compound, space group, system, method, remark, result, experiment
indium gold oxide In3AuO6, "P-1, no. 2", pressure: 2 GPa, HSE06, -, theoretical smallest direct gap 3.000 eV; median energy of the optical transitions 7.972 eV, -
AlSCl, "R3m, no. 160", under uniaxial strain of +1.6% in the [11-20] direction, r²SCAN+rVV10, -, theoretical smallest direct gap 4.279 eV, -
CuBi2S3F, "P21/m, no. 11", "+2% strain along the [010] axis, no transverse cell relaxation", r²SCAN0, doubtful, theoretical smallest direct gap 1.560 eV, -
SrCuSF, "P4/nmm, no. 129", -, HSE06, -, theoretical smallest direct gap 2.841 eV; median energy of the optical transitions 7.723 eV, band gap = 3.1 eV
Cd3Zn3Se5Te, "P3m1, no. 156", +0.8% equibiaxial strain in (0001), WC, -, theoretical smallest direct gap 0.479 eV, -
C7H3AtN4, "P21, no. 4", pressure: 1.5 GPa, HSE06+D3(BJ), -, theoretical smallest direct gap 3.059 eV; hole mass (harmonic mean over directions) 1.008 m_e, -
silver disilicate, "P2/c, no. 13", under uniaxial strain of -1.5% in the [010] direction, GW (G0W0 from PBEsol), -, theoretical smallest direct gap 1.396 eV; median energy of the optical transitions 6.821 eV, -
Ag2HgSiS4, "Pmn21, no. 31", -3% equibiaxial strain in (001), SCAN, -, theoretical smallest direct gap 0.869 eV, -
calcium dicarbide, "I4/mmm, no. 139", "+4.5% (001) biaxial strain, out-of-plane dimension fixed", optB88-vdW, -, theoretical smallest direct gap 2.809 eV, -
ordered PbMg0.5Zn0.5Se2, "Pm, no. 6", lattice parameters set to Pb2CdZnSe4 values, GLLB-SC, -, theoretical smallest direct gap 3.094 eV, -
C10H8Br2Cl2Sb2Pt, "P-1, no. 2", -, HSE06+D3(BJ), -, theoretical smallest direct gap 0.888 eV, -
chalcopyrite zinc tin antimonide, -, -, HSE06, -, theoretical smallest direct gap 0.498 eV, "band gap = 0.4 eV (chalcopyrite, 298 K)"
C6H11NO2, "Pna21, no. 33", pressure: 2 GPa, M06-SX, -, theoretical smallest direct gap 6.934 eV, -
ScGe2SbTe5, P3m1, -, r²SCAN0, -, theoretical smallest direct gap 1.233 eV, -
calcium lead yttrium oxide CaPbY4O8, "F-43m, no. 216", -, HSE06, -, theoretical smallest direct gap 4.210 eV; shear modulus (Hill average) 41.04 GPa; Young's modulus (Hill average) 110.5 GPa; elastic constant C11 165.6 GPa; elastic constant C12 96.18 GPa; elastic constant C44 45.88 GPa, -
C20H17N3O3, P1, at 1 GPa, CAM-B3LYP, -, theoretical smallest direct gap 6.931 eV, -
cesium vanadium chloride CsVCl6, "F-43m, no. 216", -, HSE06, -, theoretical smallest direct gap 2.078 eV, -
Ag2SnSe3, Cmc21, -, revM11, -, theoretical smallest direct gap 4.703 eV, -
α-Al4SiC4, -, -1% equibiaxial strain in (0001), CAM-B3LYP, -, theoretical smallest direct gap 5.932 eV, "unstrained Al4SiC4 (hexagonal wurtzite-type Al4SiC4, P63mc): smallest direct gap = 3.2 eV (phase modulated spectroscopic ellipsometry)"
SrGeSb2O8, "C2/m, no. 12", -, DD-r²SCANH, -, theoretical smallest direct gap 4.712 eV, -
LaTaN2O, Fmmm, -1.5% biaxial strain in the (001) plane, HSE06, -, "theoretical smallest direct gap 1.691 eV; hole mass (harmonic mean over directions) 0.318 m_e; energy relative to the unstrained cell 8.610 meV/atom; mean in-plane stress, positive in tension -7.005 GPa", "unstrained LaTaN2O (alloy, Imma): band gap = 2.0 eV (optical measurement)"
gold indium tin telluride AuInSnTe4, "I-4, no. 82", lattice parameters set to AgInSnTe4 values, GW (G0W0 from r²SCAN), -, theoretical smallest direct gap 0.921 eV, -
cadmium calcium oxide Cd3CaO4, "Cmmm, no. 65", -0.5% equibiaxial strain in (001), HSE06, -, "theoretical smallest direct gap 1.561 eV; energy relative to the unstrained cell 0.540 meV/atom; mean in-plane stress, positive in tension -1.160 GPa", -
Na2RbAsF6, "Fm-3m, no. 225", -, LDA, -, theoretical smallest direct gap 2.871 eV, -